In experiments on PrFe2Si2 (I4/mmm), the volume is 16.21 Å³/atom (diffraction). Calculations on PrFe2Si2 (I4/mmm) with r2SCAN yield a volume of 16.8 Å³ per atom.
With r2SCAN+rVV10, we obtain for osmium trioxide difluoride (Ima2) a volume of 15.0 Å³ per atom.